According to r²SCAN, orthorhombic W₂NiB₂ (Immm) has a volume of 10.2 Å³ per atom.
According to r²SCAN, ZrNiSiAs (P4/nmm) has a volume of 15.6 Å³ per atom.
According to r²SCAN, KBiF4 (I41/amd) has a volume of 16.3 Å³ per atom.
According to r²SCAN, CrB-type LaGa (Cmcm) has a volume of 28.0 Å³ per atom.
At the r²SCAN level, Ba3ClF5 (P4/mmm) shows a volume of 21.4 Å³ per atom.
According to r2SCAN+rVV10, BaYCuTe3 (Cmcm) has a volume of 30.9 Å³ per atom. Experiment gives it a volume of 30.44 Å³/atom (diffraction).
According to GGA-PBEsol, orthorhombic Na₂CaCl₄ (Pbam) has a volume of 24.4 Å³ per atom.
At the LDA level, hexagonal CuTa₂PS₂ (P6₃mc) shows a volume of 15.3 Å³ per atom.
According to r²SCAN, TlMo6S8 (R-3) has a volume of 19.6 Å³ per atom.
At the r²SCAN level, BaPt(SeO3)2 (C2/m) shows a volume of 17.2 Å³ per atom.
According to r2SCAN+rVV10, monoclinic SrMgP₂O₇ (C2/c) has a volume of 13.9 Å³ per atom. Measurements on SrMgP2O7 (P21/c) find a volume of 12.72 Å³/atom (293 K, diffraction).
According to r²SCAN, NaCl-type ZnS has a volume of 16.2 Å³ per atom. When ZnS (10-layer polytype, P63mc) is measured, the volume is 19.76 Å³/atom (diffraction).
According to GGA-PBE, tetragonal CsRhPb₄ (P4/nbm) has a volume of 35.6 Å³ per atom.
At the r²SCAN level, monoclinic Li₅SiN₃ (C2/m) shows a volume of 8.6 Å³ per atom.
At the r²SCAN level, K2La2Ti3O10 (I4/mmm) shows a volume of 13.2 Å³ per atom.
According to r²SCAN, tetragonal KLaF₄ (I4₁/amd) has a volume of 17.0 Å³ per atom.
At the r²SCAN level, AgAlGe2O6 (C2/c) shows a volume of 11.4 Å³ per atom.
According to r²SCAN, TmGaO3 (P63cm) has a volume of 11.8 Å³ per atom.
According to r2SCAN+rVV10, 2H delafossite AgInO₂ has a volume of 14.6 Å³ per atom. Experimentally, AgInO2 (R-3m) has a volume of 14.63 Å³/atom (diffraction).
At the r²SCAN level, orthorhombic KSrLaF₆ (Imm2) shows a volume of 16.8 Å³ per atom.
At the GGA-PBE level, tetragonal Y₂Os (I4/mcm) shows a volume of 24.6 Å³ per atom.
According to r²SCAN, ErVO4 (I41/a) has a volume of 11.5 Å³ per atom. As measured, ErVO4 (I41/amd) has a volume of 13.17 Å³/atom (diffraction).
According to GGA-PBEsol, Ba2MgF6 (I4/mmm) has a volume of 14.6 Å³ per atom.
According to r²SCAN, monoclinic BeGa₂I₄ (P2₁) has a volume of 35.9 Å³ per atom.